Simulation summary

orthorhombic Ba₆AuScHf₂Ti₂O₁₈ (space group Immm); DFT (r2SCAN); bulk modulus K 158 GPa
cubic Si₃As₄ (space group P-43m); r²SCAN+rVV10; net magnetic moment μ 0.0 Bohr magnetons per atom
rhombohedral intermetallic Y₂CrCo₃ (space group R-3m); DFT-PBEsol; mass per unit volume 7.64 g/cm3; energy relative to competing phases 63 meV/atom; electronic DOS g(EF) 0.77 per eV per atom
cubic intermetallic Ti₇Mn₈Ga (space group Pm-3m); DFT-PBEsol; net magnetic moment μ 0.4 Bohr magnetons per atom
rhombohedral SrScAlTiO₆ (space group R3); DFT (r2SCAN); clamped-ion permittivity ε∞ computed with the r2SCAN functional 4.51
tetragonal HfNbO₄ (hafnium niobium oxide) (space group I4₁md); DFT (r2SCAN); E_f -3.2 eV per atom
orthorhombic CuTiTeO₅ (space group Pmma); r²SCAN+rVV10; net magnetic moment μ 0.0 Bohr magnetons per atom
LiMnSiO4 (space group Pc); hybrid DFT (HSE06); mean atomic volume 12 Å3/atom
Cs(O2)2Cl (space group I4/mmm); hybrid DFT (HSE06); computed direct band gap 2.97 eV; computed Eg^SOC 2.92 eV
monoclinic BaPd₂Si₂ (barium palladium silicide) (space group C2/c), no spin; DFT (r2SCAN); mass per unit volume 6.24 g/cm3; cohesive energy 4.69 eV per atom; electronic DOS g(EF) 0.34 per eV per atom
monoclinic GeSiO₄ (space group P2/c); DFT (r2SCAN); bulk modulus K 294 GPa
Ni3ScO6 (space group R-3); DFT (r2SCAN); mass per unit volume 5.64 g/cm3; energy relative to competing phases 116 meV/atom; cohesive energy 5.13 eV per atom
antiperovskite Mn3GaC (space group Pm-3m); DFT-PBEsol; mean atomic volume 11 Å3/atom; vs experimental value: volume = 11.83 Å³/atom (diffraction)
BaAuGaSe3 (space group Fdd2); r²SCAN+rVV10; mean atomic volume 28 Å3/atom
monoclinic Ru₆Si (ruthenium silicide) (space group P2₁/m); DFT (r2SCAN); mean atomic volume 13 Å3/atom
orthorhombic NdRu₂O₅ (neodymium ruthenium oxide) (space group Pnma); DFT (r2SCAN); mean atomic volume 12 Å3/atom
tetragonal intermetallic Nb₂MnAl₅ (space group P4/nmm), double counting: fixed, bands: r2scan, kelvin: 600; r²SCAN+DMFT at 600 K with a fixed double counting; proportion of states on the magnetic ions at the poorer edge of the DMFT band gap, defined as 0 if the gap is absent or set by a broad band 0.00 %
orthorhombic Nb₄AlC₂ (niobium aluminum carbide) (space group Cmcm); DFT (r2SCAN); mass per unit volume 7.14 g/cm3; energy relative to competing phases 46 meV/atom; cohesive energy 6.91 eV per atom; electronic DOS g(EF) 0.41 per eV per atom
orthorhombic RbCeHgO₃ (rubidium cerium mercury oxide) (space group Pmmn); DFT (r2SCAN); mass per unit volume 6.83 g/cm3; energy relative to competing phases 56 meV/atom; cohesive energy 4.57 eV per atom; electronic DOS g(EF) 0.47 per eV per atom
monoclinic ZnZrO₃ (zinc zirconium oxide) (space group C2/m); DFT (r2SCAN); mean atomic volume 13 Å3/atom
calciborite (CaB2O4) (space group Pccn); DFT (r2SCAN); net magnetic moment μ 0.0 Bohr magnetons per atom
orthorhombic LiLu₂TaO₆ (lithium lutetium tantalum oxide) (space group Pmn2₁); DFT (r2SCAN); mean atomic volume 13 Å3/atom
orthorhombic HfPdGe (hafnium palladium germanide) (space group Pnma); r²SCAN with spin-orbit coupling; E_inv (r2SCAN, negative for inverted bands) -1.82 eV
trigonal CsBiO (cesium bismuth oxide) (space group P-3m1); optB86b-vdW; net magnetic moment μ 0.0 Bohr magnetons per atom